First-principles data

Calculations on a slab model of the (010) surface of indium(I) iodide (thickness of about 12 Å, with substitution of the outermost In by K) with HSE06@PBE yield an ionization energy of 3.71 eV. With PBEsol+D3, we obtain for the (001) surface of CsGaS2-mC16 (space group C2/c) (8.3 Å film) an ionization energy of 4.97 eV. With PBE, we obtain for the (010) surface of hafnium titanate (space group P21212) (film thickness 7.6 Å) an ionization energy of 6.47 eV. With HSE06@PBE, we obtain for the (110) surface of c-silicon (5.8 Å thick hydrogen-passivated film) an ionization energy of 5.23 eV. With PBE, we obtain for the (100) surface of SnSiO4 (space group Pmn21) (7.4 Å film) an ionization energy of 6.46 eV. Calculations on the (010) surface of In3PAsSb (space group Cm) (film thickness 8.7 Å) with HSE06 yield an ionization energy of 5.27 eV. Calculations on a sheet of AlGaCl6 (space group C2) (2 layers) with LDA yield an ionization energy of 8.01 eV. With HSEsol, we obtain for a 2D slab of 3R-MoSSe (space group R3m) (N = 2 layers) (remark: doubtful) an ionization energy of 6.22 eV. Calculations on the (001) surface of rutile tin dioxide (space group P42/mnm) (film thickness 4.8 Å) with PBE yield an ionization energy of 6.20 eV. When SnO2 (rutile, P42/mnm) is measured, the ionisation energy is 8.5 eV. Calculations on the (001) surface of rutile titanium dioxide (space group P42/mnm) (film thickness 8.9 Å) with PBE yield an ionization energy of 6.39 eV. Measurements on it find an ionisation energy of 7.36 eV (single crystal, (001) face, photoelectron spectroscopy). Calculations on the (001) surface of rock-salt cadmium sulfide (film thickness 10.8 Å) with HSE06 yield an ionization energy of 5.70 eV. In the lab, CdS (P63mc) shows an ionisation energy of 7.21 eV. Calculations on a 2D slab of SnHgSe2 (space group Cm) (N = 3 layers) with PBE+D3 yield an ionization energy of 5.37 eV.